DFT results

AgCd2GaS4 [I-42m] by r2SCAN → V/N 23.4 Å³/atom; vs measured: AgCd2GaS4 (Pmn21): volume = 23.30 Å³/atom (293 K, diffraction)
trigonal Ga<sub>2</sub>AlPAs<sub>2</sub> [P3m1] by PBEsol → V/N 21.9 Å³/atom
rhombohedral PtPbF<sub>6</sub> [R-3] by LDA → V/N 14.4 Å³/atom
tetragonal Sc<sub>4</sub>PdHg [P4/mmm] by r2SCAN → V/N 21.6 Å³/atom
tetragonal HfTiZrNi<sub>4</sub>Sb<sub>4</sub> [I-4] by N12 → V/N 18.8 Å³/atom
hexagonal TiSe<sub>2</sub> [P6<sub>3</sub>mc], +1.6% (0001) biaxial strain by r2SCAN+D3(BJ) → V/N 22.7 Å³/atom; vs measured: unstrained TiSe2 (P-3m1): volume = 21.80 Å³/atom (diffraction)
orthorhombic Bi<sub>2</sub>O<sub>2</sub>Te [Fmmm] by r2SCAN → V/N 20.4 Å³/atom
tetragonal K<sub>2</sub>HgSnSe<sub>4</sub> [I-42m], under an applied pressure of 4 GPa by PET-OMAD-S (machine-learned potential) → V/N 24.3 Å³/atom; vs measured: K2HgSnSe4 (I-42m) at ambient pressure: volume = 28.27 Å³/atom (diffraction)
MgSb2C2 [P-3m1] by PBEsol (remark: doubtful: it relaxed to a cell whose proportions differ from the given one's by over 8%) → V/N 16.6 Å³/atom
monoclinic SeO<sub>3</sub> [P2<sub>1</sub>/c] by r2SCAN+D3(BJ) → V/N 14.4 Å³/atom; vs measured: SeO3 (P-421c): volume = 15.32 Å³/atom (diffraction)
1T-SiTe<sub>2</sub>, uniaxial [11-20] strain of +2% by BEEF-vdW → V/N 29.5 Å³/atom
orthorhombic TiSnO<sub>4</sub> [Cmmm] by PBEsol → V/N 11.3 Å³/atom
NiAs-type TiS by PET-OMat-S (machine-learned potential) → V/N 14.8 Å³/atom; vs measured: volume = 15.18 Å³/atom (diffraction)
L10 FePt, under an applied pressure of 6 GPa by MEAM (force field) → V/N 13.0 Å³/atom; vs measured: FePt (P4/mmm) at ambient pressure: volume = 13.70 Å³/atom (diffraction)
Mg2AgGaTe4 [I-42m], +1.5% uniaxial strain along [001] by LDA → V/N 30.8 Å³/atom
CdPb3SSeTe2 [Cm] by r2SCAN → V/N 31.8 Å³/atom
Co4SnSi7 [P-43m] by PBEsol → V/N 13.3 Å³/atom
orthorhombic W<sub>2</sub>CuRuIr<sub>2</sub>Rh<sub>2</sub> [C222] by MACE-MPA-0 (machine-learned potential) → V/N 14.4 Å³/atom
H2CdO2 [Cm], +3% biaxial strain in the (001) plane by r2SCAN → V/N 10.2 Å³/atom; vs measured: unstrained H2CdO2 (Cm): volume = 9.85 Å³/atom (diffraction)
NbRu2Al [Fm-3m], +0.5% biaxial strain in the (001) plane by MS0 → V/N 14.6 Å³/atom; vs measured: unstrained NbRu2Al (Fm-3m): volume = 14.43 Å³/atom (diffraction)
tetragonal HfTiAg [P4/nmm] by BLYP → V/N 19.6 Å³/atom
trigonal CsNa<sub>2</sub>I<sub>3</sub> [P-3m1] by PBEsol0 → V/N 39.2 Å³/atom
Ru$_2$WNbTa$_2$ [Cmmm], at 5 GPa by PBEsol → V/N 15.5 Å³/atom
orthorhombic Ba<sub>2</sub>CuS<sub>3</sub> [Immm] by r2SCAN → V/N 26.9 Å³/atom